Measurements on SrZrO3 (Pnma) find a volume of 13.79 Å³/atom (diffraction). With SevenNet-0+D3(BJ) (machine-learned potential), we obtain for tetragonal perovskite SZO an atomic volume of 14.1 Å^3/atom.
Calculations on MgCdZnO$_3$ [P3m1] with PBE+D3 yield an atomic volume of 13.6 Å^3/atom.
With PBE, we obtain for CsSnI$_2$Br [Imma] (ordered variant in Imma) an atomic volume of 47.5 Å^3/atom.
Calculations on LaPt$_2$Si [R$\bar{3}$m] with PBE yield an atomic volume of 20.7 Å^3/atom.
Measurements on Nb2O2F3 (C2/c) find a volume of 12.79 Å³/atom (296 K, diffraction). With r2SCAN, we obtain for Nb$_2$O$_2$F$_3$ [C2/c] an atomic volume of 12.9 Å^3/atom.
With PBE+U, we obtain for V$_8$Mn$_2$O$_{15}$F$_5$ [Amm2] an atomic volume of 11.1 Å^3/atom.
Calculations on LuTiSO$_6$ [P312] with PBE yield an atomic volume of 11.0 Å^3/atom.
Calculations on W$_2$MoO$_9$ [Cmmm] (+2% [100] uniaxial strain) with PET-OMat-S (machine-learned potential) yield an atomic volume of 15.7 Å^3/atom.
With SevenNet-l3i5+D3(BJ) (machine-learned potential), we obtain for Al4TeSeS2 [P3m1, #156] an atomic volume of 24.8 Å^3/atom.
With PET-OMat-S (machine-learned potential), we obtain for HfNi$_2$Si$_2$ [I4/mmm] (at 9 GPa) an atomic volume of 12.9 Å^3/atom.
When unstrained ScNi5 (P6/mmm) is measured, the volume is 12.34 Å³/atom (diffraction). Calculations on ScNi$_5$ [P6/mmm] (-2.4% [0001] uniaxial strain) with PBE yield an atomic volume of 12.7 Å^3/atom.
With PET-MAD-S 1.6+D3(BJ) (machine-learned potential), we obtain for ordered InP$_{0.2}$As$_{0.8}$ [I$\bar{4}$] an atomic volume of 27.4 Å^3/atom.
Calculations on PbSnSSe [P4/mmm] with PBE yield an atomic volume of 27.6 Å^3/atom.
Measurements on unstrained NaNO2 (Imm2) find a volume of 13.92 Å³/atom (diffraction). Calculations on ferroelectric sodium nitrite (-1.6% [001] uniaxial strain) with MACE-MPA-0+D3(BJ) (machine-learned potential) yield an atomic volume of 13.2 Å^3/atom.
Calculations on ThCu$_2$Si$_2$ [I4/mmm] with PET-OMat-S (machine-learned potential) yield an atomic volume of 16.7 Å^3/atom.
When unstrained SrSnO3 (Pnma) is measured, the volume is 13.13 Å³/atom (diffraction). Calculations on strontium stannate [Imma] ((001) biaxial strain, ε = +0.75%) with PBE+D3(BJ) yield an atomic volume of 14.0 Å^3/atom.
With SevenNet-0 (machine-learned potential), we obtain for Hf$_5$CN$_4$ [R$\bar{3}$m] ((0001) biaxial strain, ε = +1.5%) an atomic volume of 12.0 Å^3/atom.
Calculations on VTi$_2$NiSi$_4$ [Pm] with PET-OMat-S (machine-learned potential) yield an atomic volume of 13.8 Å^3/atom.
Calculations on GaAlNP [Pmm2] (+0.75% [100] uniaxial strain) with PBEsol yield an atomic volume of 15.1 Å^3/atom.
With rev-vdW-DF2, we obtain for NbWSe$_2$Te$_2$ [P$\bar{6}$m2] (-1.5% [11$\bar{2}$0] uniaxial strain) an atomic volume of 23.3 Å^3/atom.
With PET-OMat-S (machine-learned potential), we obtain for cobalt monosilicide [Pmmn] an atomic volume of 11.2 Å^3/atom.
Experimentally, unstrained GaN (P63mc) has a volume of 11.52 Å³/atom (diffraction). Calculations on gallium(III) nitride ((10$\bar{1}$0) biaxial strain, ε = +2.4%) with PET-OMAD-S+D3(BJ) (machine-learned potential) yield an atomic volume of 11.5 Å^3/atom.
With LDA, we obtain for NiPb$_3$P$_4$ [I$\bar{4}$2m] ((100) biaxial strain, ε = -2%) an atomic volume of 23.1 Å^3/atom.
Calculations on Mg2Cd2Zn3O7 [R3m] (-2.4% biaxial strain in the (0001) plane) with PBE yield an atomic volume of 13.1 Å^3/atom.
With SevenNet-0 (machine-learned potential), we obtain for ordered Sn$_{0.125}$Ge$_{0.75}$Si$_{0.125}$ [P3m1] an atomic volume of 24.7 Å^3/atom.
Calculations on In$_2$AlAs$_3$ [P3m1] with r²SCAN+rVV10 yield an atomic volume of 26.2 Å^3/atom.
With MACE-MPA-0 (machine-learned potential), we obtain for CaPtCdSn [Amm2] an atomic volume of 22.8 Å^3/atom.
Calculations on Fe$_5$NiTe$_6$ [P$\bar{3}$m1] with LDA (remark: doubtful: it relaxed to a cell whose proportions differ from the given one's by over 8%) yield an atomic volume of 16.4 Å^3/atom.
Calculations on ZrSiGe2O8 [P-1] with PBE yield an atomic volume of 10.1 Å^3/atom.
With r²SCAN+D4, we obtain for NaBr$_2$F [P4/mmm] an atomic volume of 23.3 Å^3/atom.
Calculations on TaNb$_5$C$_6$ [R32] (at 3 GPa) with BLYP yield an atomic volume of 12.0 Å^3/atom.
With MACE-MPA-0 (machine-learned potential), we obtain for ScAgTi$_2$O$_6$ [I$\bar{4}$2m] an atomic volume of 11.1 Å^3/atom.